Computed values

Crystal  Symmetry  System  experiment  Functional  Remark  Result
tetragonal NdCdPO  P4/nmm  -  -  r2SCAN  4f moments left out  magnetic moment per atom 0.00 μB per atom
delafossite CuNbN2  -  -  -  HSE06  -  calculated E_g^dir 1.46 eV
RbCuTeSe3  P212121  -  -  HSE06  -  calculated E_gap 1.29 eV
trigonal YIn11N12  P3m1  -  -  r2SCAN+rVV10  -  theoretical density 6.80 g/cc; decomposition energy (negative if stable) 26 meV/atom; atomization energy per atom 4.07 eV per atom; D(E_F) 0.01 per eV per atom
tetragonal KVCl6(114) surface  I-4  -  -  r2SCAN+rVV10  perhaps lowered by a distortion  E_surf 0.19 J m⁻²
rhombohedral Bi2SnS4  R-3m  -  -  HSE06+D3  -  magnetic moment per atom 0.00 μB per atom
trigonal K2PdC2  P-3m1  -  optical gap 2.55 eV (at the absorption edge's inflection point, at an unstated temperature, by diffuse reflectance, on a powder)  r2SCAN  -  calculated E_gap 1.58 eV
rhombohedral NaHoSe2  R-3m  carriers: electrons  -  PBEsol, with the gap widened to HSE06's  4f levels left out  optical dielectric constant ε_∞ with the gap opened to match HSE06 5.6; static dielectric constant ε_0 with a scissor correction to the HSE06 gap 15.2